Calculated properties

| compound | space group | case | functional | remark | result | measured |
|---|---|---|---|---|---|---|
| Sc2InHf2N5 | R-3m | at 3 GPa | CHGNet 0.3.0 (machine-learned potential) | - | volume 12.9 Å³/atom | - |
| AlInPAs | Pmm2 | (001)-plane biaxial strain: -1.5% | PBE | - | lattice constant a 4.044 Å; lattice constant b 4.072 Å; lattice constant c 5.931 Å; density 4.212 g/cm³; mean distance to the nearest neighbour 2.463 Å; shortest distance from As to its first shell of neighbours 2.472 Å | - |
| rock-salt ZrS | Fm-3m | - | PBEsol | - | energy of formation -1.54 eV/atom | - |
| rutile SnO<sub>2</sub> | - | [001] axis strained uniaxially by +1% | SevenNet-l3i5+D3(BJ) (machine-learned potential) | without LO-TO splitting | top optical phonon 742 cm-1 | unstrained SnO2 (rutile, P42/mnm): highest zone-centre phonon = 779.2 cm⁻¹ (powder, Raman) |
| L21 SnNi<sub>2</sub>Mn | - | - | PBEsol | - | net moment 0.99 μB/atom | saturation moment per atom = 1.02 μB |
| GaCr<sub>3</sub> | Pm-3n | - | MACE-MPA-0 (machine-learned potential) | - | energy of formation -0.04 eV/atom | formation enthalpy = -47.1 kJ/mol (give or take 0.019, by high-temperature direct synthesis calorimetry) |
| MgLa2O4 | I4/mmm | +1.5% shear strain between [110] and [001] | PBEsol | - | energy relative to the unstrained cell 0.757 meV/atom; shear stress 1.211 GPa | - |
| Co<sub>7</sub>Hf<sub>4</sub>Ge<sub>6</sub> | Im-3m | - | MACE-MPA-0 (machine-learned potential) | - | energy of formation -0.59 eV/atom | - |
| SiO<sub>2</sub> | I-4m2 | - | PBE+D3(BJ) | - | calculated smallest direct gap 6.711 eV | SiO2 (P42/mnm): optical gap = 8.75 eV (single crystal, 290 K, optical absorption threshold) |
| RbGaCuN2 | P-4m2 | +3% uniaxial strain along [001] | r2SCAN | - | density of states within about 0.2 eV of the Fermi level 0.773 states/eV per atom | - |
| CuNiMn<sub>2</sub>Sb<sub>2</sub> | R3m | - | PBEsol | - | volume 17.2 Å³/atom | - |
| TaP | P-62m | - | LDA | - | density of states within about 0.2 eV of the Fermi level 0.353 states/eV per atom; shear modulus (Hill average) 57.75 GPa; Young's modulus (Hill average) 156.3 GPa; elastic constant C11 220.8 GPa; elastic constant C12 155.0 GPa; elastic constant C13 137.4 GPa | - |
| Li2CuW2O8 | P-1 | - | PBE+U | - | net moment 0.08 μB/atom | - |
| TiSiO<sub>4</sub> | Cmmm | - | revPBE | - | mean electron mass 0.86 m_e | - |
| NiAg<sub>3</sub>Na<sub>3</sub>O<sub>4</sub> | P6<sub>3</sub>mc | - | PBE+U | - | net moment 0.00 μB/atom | - |
| W<sub>2</sub>HfSi<sub>6</sub> | C222 | - | r2SCAN | - | volume 14.2 Å³/atom | - |
| Ga<sub>4</sub>InN<sub>3</sub>As<sub>2</sub> | R3m | - | LDA | - | density of states within about 0.2 eV of the Fermi level 0.107 states/eV per atom | - |
| ilmenite SnCdO<sub>3</sub> | R-3 | - | r2SCAN | - | energy of formation -1.67 eV/atom | - |
| PdLa<sub>2</sub>O<sub>4</sub> | Cmce | - | SevenNet-l3i5 (machine-learned potential) | - | volume 15.3 Å³/atom | PdLa2O4 (I4/mmm): volume = 14.82 Å³/atom (diffraction) |
| AlCdHg<sub>4</sub>Sr<sub>2</sub> | R-3m | - | WC | - | density of states within about 0.2 eV of the Fermi level 0.440 states/eV per atom | - |
| alpha-Sn | Fd-3m | - | PBEsol | - | mean distance to the nearest neighbour 2.834 Å; lattice constant a 6.545 Å; mean distance from the Sn site to its 4 nearest neighbours 2.834 Å | a = 6.491 Å (cubic (FCC lattice)) |
| LuScO<sub>3</sub> | P3m1 | - | PBEsol | without LO-TO splitting | top optical phonon 550 cm-1 | - |
| W<sub>7</sub>Ta | P2/m | - | PET-OMat-S (machine-learned potential) | - | lowest optical phonon at the zone centre (negative if imaginary) 94.99 cm⁻¹ | - |
| NiPtCo<sub>2</sub>Si<sub>4</sub> | Pm | (001)-plane biaxial strain: -1.5% | GFN1-xTB (tight binding) | doubtful: it relaxed to a cell whose proportions differ from the given one's by over 8% | volume 13.5 Å³/atom | - |